Simulation summary

- trigonal MgCd2As2 (P-3m1, no. 164), (01-12) face: r²SCAN+rVV10 surface energy 0.7 J/m^2
- orthorhombic CrWN2 (Cmcm, no. 63): r2SCAN K_0 264 GPa
- orthorhombic Cr4AlB4 (Immm, no. 71): r2SCAN largest site-resolved magnetic moment 0.63 μ_B, μ_0M_s 0.00 T, absolute DOS spin polarization at E_F 0.00 %, energetic preference for ferromagnetism over the lowest-lying alternative ordering -4.8 meV per magnetic atom
- orthorhombic CaAgBi (Pnma, no. 62): r²SCAN+rVV10 formation energy from the elements -0.6 eV/atom
- monoclinic BaYNiO4 (P2_1/c, no. 14): r²SCAN+U atomic volume 15 A^3/atom
- tetragonal LiTi9Co2C9 (P4/mmm, no. 123): r2SCAN K_0 213 GPa
- trigonal Nb2Fe (P-3m1, no. 164), double counting: fixed, bands: r2scan, kelvin: 600: r²SCAN+DMFT at 600 K with a fixed double counting, paramagnetic E_g (DMFT, paramagnetic) 0.0 eV, DMFT mass enhancement 1.30, electronic specific heat coefficient γ per formula unit from dynamical mean-field theory 4.9 mJ/(mol K²), largest long-time local moment (z component, paramagnetic DMFT) 0.30 μ_B, max. local √⟨m_z²⟩ (DMFT) 1.77 μ_B
- monoclinic LaYTeO6 (P2/c, no. 13): r²SCAN+rVV10 magnetic moment 0.0 Bohr magnetons per atom
- Co2RhSi (R-3m): r2SCAN (remark: the magnetic order is undecided) magnetic moment 0.0 Bohr magnetons per atom
- h-magnesia (P6_3/mmc, no. 194): r2SCAN atomic volume 11 A^3/atom [lab value: MgO (Fm-3m): volume = 9.35 Å³/atom (300 K, diffraction)]
- hexagonal La6Gd2O11 (P6_3/mmc, no. 194): r2SCAN formation energy from the elements -3.5 eV/atom
- KGa2SbSe2 (P-4m2): r²SCAN+rVV10 shear modulus 19 GPa, Young's modulus (Y) 50 GPa
- tetragonal Mg5Cu2As4 (P-4m2, no. 115): r2SCAN K_0 71 GPa
- hexagonal tantalum mononitride (TaN) (P6_3/mmc, no. 194): r2SCAN magnetic moment 0.0 Bohr magnetons per atom
- Cr2Si (I4/mmm): r²SCAN+rVV10 formation energy from the elements -0.1 eV/atom
- hexagonal Li2MgTi3Sb2Te3 (P6_3mc, no. 186): r2SCAN formation energy from the elements -0.8 eV/atom